First-principles data

r²SCAN+rVV10 gives ordered CaBr0.5Cl1.5 in P21/m a magnetic moment per atom of 0.00 Bohr magnetons per atom.

DFT-r2SCAN predicts that BaHgSn in P-6m2 has a magnetic moment per atom of 0.00 Bohr magnetons per atom.

DFT-r2SCAN predicts that Be2(SO4)F2 in I-42m has a magnetic moment per atom of 0.00 Bohr magnetons per atom.

DFT-r2SCAN gives PbTcO3 in R-3c a magnetic moment per atom of 0.00 Bohr magnetons per atom.

r²SCAN+rVV10 gives LaBiTe3 in R3m a magnetic moment per atom of 0.00 Bohr magnetons per atom.

r²SCAN+rVV10 predicts that LaO(OH) in P63mc has a magnetic moment per atom of 0.00 Bohr magnetons per atom.

DFT-r2SCAN gives ErZnF5 in P21/m (remark: 4f moments left out) a magnetic moment per atom of 0.00 Bohr magnetons per atom.

DFT-r2SCAN predicts that LiEuCl3 in Cmcm (remark: the magnetic order is undecided) has a magnetic moment per atom of 1.40 Bohr magnetons per atom.

DFT-r2SCAN predicts that Tl2Y2SnTe5 in R3m has a magnetic moment per atom of 0.00 Bohr magnetons per atom.

DFT-r2SCAN gives UCuAs2 in P4/nmm a magnetic moment per atom of 0.00 Bohr magnetons per atom. Experimentally, it has a saturation moment per atom of 0.3175 μB (single crystal, magnetisation).

DFT-r2SCAN predicts that WMoC in Pmn21 has a magnetic moment per atom of 0.00 Bohr magnetons per atom.

DFT-r2SCAN gives Mn2GeO6 in P42/mnm a magnetic moment per atom of 0.00 Bohr magnetons per atom.

r²SCAN+rVV10 gives Cu2SnBr6 in R-3 a magnetic moment per atom of 0.00 Bohr magnetons per atom.

DFT-PBE predicts that K2BaTiSe4 in Fddd has a magnetic moment per atom of 0.00 Bohr magnetons per atom.

DFT-r2SCAN predicts that La(CN2)F in P21/m has a magnetic moment per atom of 0.00 Bohr magnetons per atom.

DFT-r2SCAN predicts that ZrWC2 in Pnma has a magnetic moment per atom of 0.00 Bohr magnetons per atom.

DFT-r2SCAN gives AgLuAu2Cl6 in P-1 a magnetic moment per atom of 0.00 Bohr magnetons per atom.

DFT-r2SCAN gives GdMg5Pt2 in Immm a magnetic moment per atom of 0.00 Bohr magnetons per atom.

DFT-r2SCAN gives Sc2GaAs in Cmcm a magnetic moment per atom of 0.00 Bohr magnetons per atom.

r²SCAN+rVV10 predicts that TiSiAs in Pnma has a magnetic moment per atom of 0.00 Bohr magnetons per atom.

DFT-r2SCAN gives K2HgO2 in I4/mmm a magnetic moment per atom of 0.00 Bohr magnetons per atom.

DFT-PBE predicts that La(CN2)Cl in P21/m has a magnetic moment per atom of 0.00 Bohr magnetons per atom.

DFT-r2SCAN gives Ca5MgPb3 in P63/mcm a magnetic moment per atom of 0.00 Bohr magnetons per atom.

DFT-r2SCAN gives RbTaTeO6 in Imma a magnetic moment per atom of 0.00 Bohr magnetons per atom.